Calculations on the neutral point defect V_Si (next to 5 Si, 2 Ta and 3 W) in TaWSi₄ (space group C2/m, #12) (36-site supercell) with PBE yield a density of electronic states g(E) within roughly 0.4 eV on either side of the Fermi level of 0.326 states/eV per atom.
With PBEsol, we obtain for SnGa4Se7 (space group Pc) a lattice constant a of 7.565 angstrom, a cell length b of 6.665 angstrom and a unit-cell parameter c of 13.02 angstrom. Experiment gives SnGa4Se7 (Pc) a = 7.577, b = 6.666, c = 13.023 Å (293 K, X-ray diffraction, on the paper's own axes).
Calculations on the (110) surface of YInN2 (space group P4/mmm) (4.8 Å film) with PET-OMat-S (machine-learned potential) yield a specific surface energy of 0.7 J/m^2.
With PBE, we obtain for Ga₃P₂As (010) (space group Imm2, #44) (11.8 Å thin film) a VBM depth below vacuum of 5.1 eV.
With PBEsol, we obtain for the (111) surface of diamond (carbon) (12.3-Å-thick slab passivated with hydrogen) a VBM depth below vacuum of 3.5 eV.
With LDA, we obtain for the point defect Zr_Hf (site 1 of 2) in Hf₃Si₃P₈ (space group Imm2, #44) (substituted fraction x = 1/6) a density of electronic states g(E) within roughly 0.4 eV on either side of the Fermi level of 0.350 states/eV per atom.
With r2SCAN, we obtain for Rb₅H₄Cl (001) (space group I4/mmm, #139) (9.3 Å thin film) a VBM depth below vacuum of 3.7 eV.
With HSE06@PBE, we obtain for a neutral In-on-Ga antisite (site 2 of 2) in In2GaAlN4 (space group P3m1) (48-atom cell) a calculated largest spacing between adjacent energy levels near the Fermi level of 1.175 eV and a calculated HOMO-LUMO gap of 1.175 eV.
Calculations on an ultrathin sheet of ordered Hf₀.₇₅Zr₀.₂₅S₂ (space group P2/m, #10) (1-layer) with HSE06@PBE yield an electron affinity (EA) of 4.8 eV.
With r2SCAN+SOC, we obtain for beta-tin-type indium antimonide (100) (space group I4̄m2, #119) (8.7 Å thin film) a workfunction of 4.4 eV. In experiments on InSb (F-43m), the work function is 4.77 eV (300 K, photoelectric emission).
Calculations on the (010) surface of In3AlGaN2As3 (space group Cm) (5.8 Å film) with LDA (remark: doubtful: it includes the strain energy of another functional's geometry) yield a specific surface energy of 0.8 J/m^2.
With r2SCAN, we obtain for the (11-20) surface of NaCoOTe (space group R3m) (6.5 Å film) (remark: doubtful: the cells may differ in a second way, such as a distortion that only some of them made, so their differences needn't come from the stated change) a workfunction of 4.1 eV.
With r2SCAN, we obtain for Li7Sn2 (space group Cmmm) a cell volume per atom of 18 Å³/atom. Experiment gives it a volume of 17.84 Å³/atom (diffraction).
Calculations on Al₂GeSiO₇ (space group Cm, #8) with r2SCAN yield a smallest interatomic separation of 1.584 angstrom.
With PBE, we obtain for Na₂CoSnO₄ (010) (space group C2/m, #12) (7.9 Å thin film) a calculated E_g of 0.0 eV.
Calculations on V₂RuCoGe₂ (100) (space group Pmn2₁, #31) (9.4 Å thin film) with PBEsol yield a specific surface energy of 2.1 J/m^2.
With PBEsol, we obtain for gadolinium oxide (0001) (space group R3̄c, #167) (10.1 Å thin film) a mean NN distance of 2.195 angstrom, a slab thickness between the outermost nuclei of 8.875 angstrom and a smallest interatomic separation of 2.081 angstrom.
With SevenNet-l3i5 (machine-learned potential), we obtain for the neutral point defect Cd_Pt in CdPtF₆ (space group R3̄, #148) (32-atom cell, μ_i = μ_i(pure element)) a formation enthalpy of 0.3 eV.
Calculations on cesium chloride (space group Pm3̄m, #221) with PBE+D4 yield a cell volume per atom of 36 Å³/atom. In the lab, it shows a volume of 34.84 Å³/atom (diffraction).
Calculations on an ultrathin sheet of ZrPtSe₄ (space group P2/m, #10) (2 layers thick) with PBE+D3(BJ) (remark: doubtful: the cells may differ in a second way, such as a distortion that only some of them made, so their differences needn't come from the stated change) yield a mean NN distance of 2.558 angstrom, a separation of the outermost nuclei along the surface normal of 9.152 angstrom and an average spacing between adjacent layers of 5.749 angstrom.
With LAK, we obtain for VNbO4 (space group I41md) a net spin moment of 0.3 μB per atom.
Calculations on the point defect Ta_Lu in AuCu3-type LuGa₃ (25% Ta-doped) with PW91 (remark: doubtful: the k-mesh, or the interpolation on it, may be too coarse) yield a density of electronic states g(E) within roughly 0.4 eV on either side of the Fermi level of 0.335 states/eV per atom.
With HSE06, we obtain for a sheet of Mo4SeS3Te4 a calculated E_g of 1.8 eV.
Calculations on the point defect Cl_S (next to 1 Mo and 2 W) in a sheet of ordered W₀.₅Mo₀.₅S₂ (substituted fraction x = 1/24) with PBEsol yield a lattice constant a of 3.150 angstrom, a cell length b of 5.454 angstrom, a separation of the outermost nuclei along the surface normal of 3.209 angstrom, an average nearest-neighbor distance at the 3-coordinate dopant site of 2.475 angstrom and an areal strain based on area per atom of 0.333 %.
Calculations on the (010) surface of In2GaSb2As (space group Cm) (4.5 Å film) with HSE06+D3(BJ) yield a calculated minimum direct energy gap of 2.060 eV.
With WC, we obtain for the neutral point defect Siᵢ in diamond cubic silicon (54-site supercell) a calculated largest spacing between adjacent energy levels near the Fermi level of 0.416 eV and a calculated HOMO-LUMO gap of 0.000 eV. As measured, undoped Si (crystalline, Fd-3m) has a band gap of 1.1 eV.
With optB88-vdW, we obtain for the point defect Ga_Si (next to 3 Ni and 6 Pd) in PdNiSi (space group P31m, #157) (substituted fraction x = 1/9) a density of electronic states g(E) within roughly 0.4 eV on either side of the Fermi level of 0.278 states/eV per atom.
With PBEsol, we obtain for HfTiN₂F₂ (space group Pm, #6) a lattice constant a of 4.797 angstrom, a cell length b of 3.203 angstrom and a unit-cell parameter c of 4.844 angstrom.
With PBE, we obtain for the (11-20) surface of Ba2ScCAs (space group P-6m2) (4.2 Å film) a specific surface energy of 0.3 J/m^2.
With PBE, we obtain for the neutral point defect V_Se in ordered PbS₀.₅Se₀.₅ (space group R3̄m, #166) (28-site supercell) a calculated largest spacing between adjacent energy levels near the Fermi level of 0.359 eV and a calculated HOMO-LUMO gap of 0.359 eV. Experimentally, undoped PbS0.5Se0.5 (alloy, Fm-3m) has a band gap of 0.33 eV (300 K).
With PBE, we obtain for Ni substituting for Co in orthorhombic CoTe2 (space group Pnnm) (25% Ni) (remark: doubtful) a cell length b of 6.334 angstrom.
With PBE, we obtain for TiMo₂Si₆ (001) (space group C222, #21) (13.0 Å thin film) a specific surface energy of 2.1 J/m^2.